Simulation summary

Task: estimate the DFT (PBEsol) result for TaTi (Pmm2, No. 25).
Answer: N(E) within ~0.2 eV of E$_F$ 1.279 states/eV per atom

Task: estimate the MACE-MPA-0 (machine-learned potential) result for VWTa$_3$C$_5$ (Imm2, No. 44) (+1% biaxial strain in the (001) plane).
Answer: energy relative to the unstrained structure 4.064 meV atom⁻¹ and average in-plane stress (σ$_{xx}$ + σ$_{yy}$)/2 (tensile > 0) 6.025 GPa

Q: What does hybrid DFT (HSE06) give for a sheet of Mo2S2SeTe (remark: doubtful)?
A: The ionization potential is 5.19 eV.

Task: estimate the DFT (r2SCAN) result for TaW2MoN4 (P3m1) (-1.2% biaxial strain in the (0001) plane).
Answer: N(E) within ~0.2 eV of E$_F$ 0.666 states/eV per atom

Q: What does LAK give for InAg$_2$ (Cm, No. 8) (+2.4% biaxial strain in the (001) plane, other dimensions held)?
A: The N(E) within ~0.2 eV of E$_F$ is 0.230 states/eV per atom.

Task: estimate the DFT (PBEsol) result for C$_5$Si$_7$ (P3m1, No. 156) (+1.8% shear strain between [1-100] and [0001]).
Answer: calculated band gap 0.00 eV

Task: estimate the DFT (PBEsol) result for Ga$_2$BaH$_2$ (P$\bar{3}$m1, No. 164) (+3% uniaxial strain along [0001], other dimensions held) (remark: without LO-TO splitting).
Answer: highest Γ-point phonon frequency 1393 cm-1

Task: estimate the rigid-ion Morse (force field) result for SnGeO4 (Cmmm) (+1% uniaxial strain along [100]).
Answer: energy relative to the unstrained structure 1.221 meV atom⁻¹ and axial stress under uniaxial loading (tensile positive) 3.655 GPa

Q: What does MS2 give for Y$_2$LuN$_3$ (P$\bar{3}$m1, No. 164) (remark: doubtful: it includes the strain energy of another functional's geometry)?
A: The ΔH$_f$ is -1.89 eV/atom.

Q: What does PET-OMat-S (machine-learned potential) give for Sn (P63/mmc)?
A: The average volume per atom is 36.8 Å³ per atom.
When Sn (I41/amd) is measured, the volume is 27.06 Å³/atom (298 K, diffraction).

Task: estimate the DFT (LDA) result for Rb2CdSeSO6 (R-3m) (R-3m order with 100% unlike pairs) (remark: doubtful: it includes the strain energy of another functional's geometry).
Answer: ΔH$_f$ -1.57 eV/atom

Q: What does r²SCAN+D3(BJ) give for a two-dimensional structure of Ga4TeSeS2 (biaxial strain ε∥ = +1%) (remark: doubtful)?
A: The electron affinity (EA) is 4.07 eV.

Q: What does DFT (LDA) give for CrTi$_2$S$_2$Se$_4$ (P3m1, No. 156)?
A: The net magnetic moment μ is 0.24 Bohr magnetons per atom.

Task: estimate the DFT (PBE) result for HfTi2Nb2N5 (R3m) (-2% uniaxial strain along [0001]).
Answer: energy relative to the unstrained structure 4.803 meV atom⁻¹ and axial stress under uniaxial loading (tensile positive) -6.999 GPa

Q: What does DFT (LDA) give for NaZn2In2 (I4/mmm) (remark: without LO-TO splitting)?
A: The highest Γ-point phonon frequency is 177 cm-1.

Q: What does rev-vdW-DF2 give for Ge4SSeTe2 (Pm) (at 1.5 GPa)?
A: The b-axis lattice constant is 3.975 Å, the density is 5.643 g cm⁻³, the avg. NN distance r$_{NN}$ is 2.617 Å, the minimum first-shell distance around Te is 2.750 Å and the volume strain ε$_V$ is -5.147 %.